Computed values

Compound  Space group  Case  experiment  Functional  Remark  Result
Cl$_{2}$F$_{2}$RbSc  P4/mmm, tetragonal  neutral Cl vacancy, periodic cell with 24 atoms  -  r2SCANh  -  calculated widest gap near the Fermi level 4.453 eV; calculated gap between filled and empty levels 1.176 eV; net spin moment of the cell 1 μB; largest spin moment on one atom 0.252 μB
ordered W$_{0.25}$Mo$_{0.75}$S$_{0.5}$Se$_{1.5}$  Pm, monoclinic  neutral Se-on-S antisite (next to 2 Mo and 1 W), relative to the pure elements, supercell of 24 atoms  -  r²SCAN  doubtful: it includes the strain energy of another functional's geometry  defect formation energy 0.44 eV
Fr$_{2}$I$_{4}$Sn  -  (100)-oriented slab, film thickness ~9 Å, plane indexed on the ordered lattice  -  r²SCAN  -  ionization potential 4.64 eV
As$_{3}$Ga$_{3}$Ti$_{10}$  P-62m, hexagonal  neutral Ti interstitial, relative to the pure elements, supercell of 48 atoms  -  LDA  doubtful: it includes the strain energy of another functional's geometry  defect formation energy 1.53 eV
Mg3Y3Au2Cu  P31m  neutral Au vacancy, 27-atom cell, from the pure elements  -  PBEsol  -  defect formation energy 2.57 eV
InSr$_{6}$Zn  C2/m, monoclinic  K at the Sr position (12-fold site), 1 out of 24  -  PET-OMAD-S (machine-learned potential)  -  substitution energy 0.29 eV
AgBa$_{2}$In$_{3}$Sn$_{4}$  C222, orthorhombic  -  -  optB88-vdW  -  density of states within about 0.4 eV of the Fermi level 0.365 states/eV per atom
Ni3AgIn2  P-6m2  -  -  HSE06  -  density of states within about 0.4 eV of the Fermi level 0.420 states/eV per atom
MoTa$_{7}$  C2/m, monoclinic  -  -  PBEsol  -  lattice constant a 6.524 Å; lattice constant b 13.12 Å; lattice constant c 3.242 Å
Au$_{2}$MgY  P6$_{3}$/mmc, hexagonal  -  -  SCAN+rVV10  -  density of states within about 0.4 eV of the Fermi level 0.492 states/eV per atom
Ga$_{5}$InS$_{2}$Te$_{4}$  Cm, monoclinic  -  -  AM05  doubtful: it includes the strain energy of another functional's geometry  energy of formation -0.37 eV per atom
Ir$_{2}$O$_{6}$Sr  P-31m, trigonal  -  -  MACE-MPA-0 (machine-learned potential)  -  volume 14.6 Å³ per atom
CHf$_{3}$N$_{3}$V  Amm2, orthorhombic  neutral N vacancy (next to 4 Hf and 2 V), relative to the pure elements, supercell of 32 atoms  -  r²SCAN  -  defect formation energy 2.89 eV
CrTi2ZrN4  R3m  P substituting for N (next to 3 Cr and 3 Ti), 1 in 16  -  PBEsol+DMFT  -  largest lasting moment of a d shell in the paramagnet 2.535 μB; largest instantaneous moment of a d shell 2.838 μB
ordered NbWS$_{2.5}$Te$_{1.5}$  P3m1, trigonal  -  -  r2SCAN+D3(BJ)  -  density of states within about 0.4 eV of the Fermi level 0.455 states/eV per atom
Ca$_{2}$Pb  Pnma, orthorhombic  -  band gap 0.46 eV (temperature dependence of resistivity)  r²SCAN  -  calculated band gap 0.00 eV
In$_{4}$IrRh$_{2}$  R-3m, rhombohedral  (10-11)-oriented surface, t$_{film}$ = 7.7 Å  -  r2SCAN+SOC  doubtful: it includes the strain energy of another functional's geometry  surface energy 1.36 J/m²
IrPd$_{2}$Zn$_{5}$  I4/mmm, tetragonal  neutral Pd-on-Ir antisite, periodic cell with 32 atoms  -  PBEsol  -  density of states within about 0.4 eV of the Fermi level 0.284 states/eV per atom
Y6Si2PTe3  C2/m  neutral Si vacancy, 36-atom cell  -  PBEsol  -  density of states within about 0.4 eV of the Fermi level 0.322 states/eV per atom
C$_{2}$Y$_{3}$  P-3m1, trigonal  (11-20)-oriented surface, t$_{film}$ = 3.6 Å  -  PBEsol  doubtful: the cell may not be fully relaxed  work function 2.11 eV
Mo$_{4}$TaW$_{3}$  Pmmm, orthorhombic  neutral W vacancy (site 1 of 2), periodic cell with 32 atoms  -  OFR2  -  density of states within about 0.4 eV of the Fermi level 0.590 states/eV per atom
AlMn  Pm-3m, cubic  (110)-oriented surface, t$_{film}$ = 10.3 Å  -  PBEsol  -  density of states within about 0.2 eV of the Fermi level 0.936 states/eV per atom; spin polarisation near the Fermi level -54.63 %; largest spin moment on one atom 2.679 μB
PbSnTa$_{6}$  F4$_{1}$32, cubic  -  -  SevenNet-0 (machine-learned potential)  -  Poisson's ratio (Hill average) 0.393; longitudinal speed of sound in a polycrystal 3.969 km/s; transverse speed of sound in a polycrystal 1.665 km/s; elastic Debye temperature 209.5 K
Ga$_{5}$InSb$_{6}$  R3, rhombohedral  -  -  PBE0  -  calculated widest gap near the Fermi level 1.134 eV; calculated gap between filled and empty levels 1.134 eV
FeSiTa  Pnma, orthorhombic  (100)-oriented surface, t$_{film}$ = 6.1 Å  -  PBEsol  -  net moment 0.18 μB per atom
K$_{3}$NbO$_{2}$S$_{2}$  Fmm2, orthorhombic  (110)-oriented surface, t$_{film}$ = 10.3 Å  -  HSE06  -  mean distance to the nearest neighbour 2.270 Å; distance between the film's outermost nuclei 9.347 Å; shortest distance between two atoms 1.776 Å
Cu$_{3}$Mg$_{3}$Y  P6$_{3}$/m, hexagonal  -  -  HISS  -  calculated band gap 0.00 eV
Cd$_{2}$SeTe$_{2}$Zn  Cm, monoclinic  (010)-oriented surface, t$_{film}$ = 8.8 Å  -  HSE06  -  calculated band gap 2.36 eV
WRuNi2  I4/mmm  (100) surface, 7.3 Å film  -  WC  doubtful: it includes the strain energy of another functional's geometry  surface energy 3.17 J/m²
NbTe$_{6}$Zr$_{2}$  C2/m, monoclinic  -  -  r2SCAN+D3(BJ)  -  volume 30.1 Å³ per atom
O$_{3}$SeSr  P2$_{1}$/m, monoclinic  (100)-oriented surface, t$_{film}$ = 4.2 Å  -  r²SCAN  -  surface energy 0.70 J/m²
B$_{2}$MnO$_{6}$Ti  R-3, rhombohedral  neutral H interstitial, periodic cell with 40 atoms  -  r²SCAN  -  net spin moment of the cell 21 μB; largest spin moment on one atom 4.396 μB